crystal; space group; system; theory; volume [Å³/atom]; experimental value
Fe2AlB2; Cmmm; biaxially strained by -1% in the (100) plane; DFT (PBE); 9.0; unstrained Fe2AlB2 (Cmmm): volume = 9.28 Å³/atom (diffraction)
HfNb3O8; C2/m; -; DFT (PBEsol); 12.0; -
CoNi4Si10; C2/m; biaxially strained by +0.5% in the (001) plane; MACE-MPA-0 (machine-learned potential); 13.4; -
LaRu3Si2; P6/mmm; -; r2SCAN meta-GGA; 16.7; LaRu3Si2 (P63/m): volume = 16.55 Å³/atom (diffraction)
ScSbSe2Te; R3m; -; PET-OMat-S+D3(BJ) (machine-learned potential); 26.2; -
ordered Hf0.6Ti0.4N; R-3m; +1% uniaxial strain parallel to [0001]; PET-OMAD-S (machine-learned potential); 10.6; -
Sb4N3F3; C2/m; 3 GPa; DFT-LDA; 14.4; -
ordered GaP0.5As0.25Sb0.25; Pmm2; -; DFT (PBE); 23.7; -
ordered Hf0.75Zr0.25O2; Amm2; -; PET-OMat-S (machine-learned potential); 11.3; -
β-Si3N4; P63/m; +2% uniaxial strain along [0001]; GFN1-xTB (tight binding); 11.4; unstrained Si3N4 (P63/m): volume = 10.40 Å³/atom (295 K, diffraction)
Ga3N2As; P3m1; -; MACE-MPA-0 (machine-learned potential); 15.0; -
6H-SiC; P63mc; started as P63mc; SevenNet-l3i5+D3(BJ) (machine-learned potential); 10.3; volume = 10.36 Å³/atom (6-layer polytype, diffraction)
B20 ruthenium monosilicide; -; -; DFT (PBE); 13.3; -
SrPbHf2O6; P4/mmm; -; SCAN; 13.8; -
hcp elemental lithium; P6_3/mmc; biaxially strained by +3.6% in the (11-20) plane; r2SCAN meta-GGA; 22.1; unstrained Li (P63/mmc): volume = 21.34 Å³/atom (78 K, diffraction)
C15 LaNi2; Fd-3m; biaxially strained by -1.5% in the (001) plane; DFT (PBE); 16.5; unstrained LaNi2 (Fd-3m): volume = 16.80 Å³/atom (diffraction)
BaSrTi2O6; P4/mmm; -; AM05; 12.3; -
ordered In0.5Al0.5N; P-4m2; -; DFT (PBEsol); 12.8; -
copper cobalt tin sulphide (Cu2CoSnS4); Fmm2; biaxially strained by +1% in the (001) plane; DFT (PBEsol); 18.7; unstrained Cu2CoSnS4 (I-42m): volume = 19.63 Å³/atom (diffraction)
LaYTa2O8; C2; -; SevenNet-l3i5 (machine-learned potential); 13.4; -
bct elemental tin; I4/mmm; biaxially strained by +1.2% in the (110) plane; PET-OMat-S (machine-learned potential); 28.0; unstrained Sn (I4/mmm): volume = 29.51 Å³/atom (diffraction)
In2GaP2Bi; P3m1; biaxially strained by -0.5% in the (0001) plane; DFT-LDA; 26.4; -
rock-salt titanium monosulphide; -; -; MACE-MPA-0 (machine-learned potential); 14.6; TiS (R-3m): volume = 14.86 Å³/atom (diffraction)
WTiO4; Pmn2_1; biaxially strained by -2% in the (001) plane; r2SCAN meta-GGA; 10.7; -